formula & symmetry & theory & volume [Å³ per atom] & experiment \\
\hline
tetragonal calcium nickel phosphide CaNi$_{4}$P$_{3}$ & P4/mmm, no. 123 & r²SCAN & 13 & - \\
orthorhombic Mg$_{3}$Ir$_{2}$Ga$_{9}$ intermetallic & Immm, no. 71 & r²SCAN & 17 & - \\
tetragonal barium silver bismuth antimonide BaAg$_{2}$BiSb & P4/nmm, no. 129 & r²SCAN+rVV10 & 28 & - \\
rhombohedral Rh$_{4}$AsP & R$\bar{3}$m, no. 166 & r²SCAN & 15 & - \\
PtNiCa₂N & P4/mmm & r²SCAN & 17 & - \\
C6H6AgBF4N4 & Pc & r²SCAN+rVV10 & 10 & volume = 11.36 Å³/atom (298 K, diffraction) \\
hexagonal AmPd$_{2}$Au$_{3}$ intermetallic & P6/mmm, no. 191 & r²SCAN & 20 & - \\
orthorhombic barium lutetium indium selenide Ba$_{2}$LuInSe$_{5}$ & Cmc2$_{1}$, no. 36 & r²SCAN+rVV10 & 29 & - \\
orthorhombic zirconium palladium antimonide Zr$_{3}$PdSb$_{7}$ & Pnma, no. 62 & r²SCAN & 23 & - \\
RbK3Au2Sb2 & Pm & r²SCAN+rVV10 & 34 & - \\
orthorhombic VFeIrPt intermetallic & Pmmm, no. 47 & r²SCAN & 14 & - \\
tetragonal LaY$_{9}$In$_{2}$ intermetallic & P4/mmm, no. 123 & r²SCAN & 31 & - \\
monoclinic barium cerium oxide Ba$_{2}$Ce$_{2}$O$_{5}$ & C2/m, no. 12 & r²SCAN+U & 19 & - \\
monoclinic Au$_{4}$In$_{2}$Bi intermetallic & C2/c, no. 15 & r²SCAN & 22 & - \\
tetragonal V$_{3}$CrFe$_{2}$ intermetallic & P4/mmm, no. 123 & r²SCAN & 13 & - \\
orthorhombic NbRh$_{3}$Sn$_{2}$ intermetallic & Imma, no. 74 & r²SCAN & 16 & - \\
hexagonal Mg$_{3}$Bi intermetallic & P6$_{3}$/mmc, no. 194 & r²SCAN & 24 & - \\
tetragonal Co$_{3}$NiPt$_{12}$ intermetallic & P4/mmm, no. 123 & r²SCAN & 14 & - \\
monoclinic Mg$_{4}$SnBi intermetallic & C2/c, no. 15 & r²SCAN & 26 & - \\
trigonal cesium selenite (Cs$_{2}$SeO$_{3}$) & P$\bar{3}$m1, no. 164 & r²SCAN & 25 & - \\
NaNbTe2 & P63/mmc & r²SCAN+rVV10 & 25 & - \\
monoclinic Au$_{2}$Al$_{2}$Se$_{3}$S & C2, no. 5 & r²SCAN & 24 & - \\
orthorhombic Ti$_{2}$CuZn$_{3}$ intermetallic & Pmm2, no. 25 & r²SCAN & 15 & - \\
triclinic NiHI$_{3}$ & P$\bar{1}$, no. 2 & r²SCAN+U+rVV10 & 28 & - \\